Simulation summary

crystal  symmetry  theory  volume [Å³/atom]  measured
grattarolaite (Fe3O3(PO4))  -  r2SCAN+U  11.6  volume = 11.54 Å³/atom (diffraction)
KSbS2  #15  HSE06+D3  27.1  -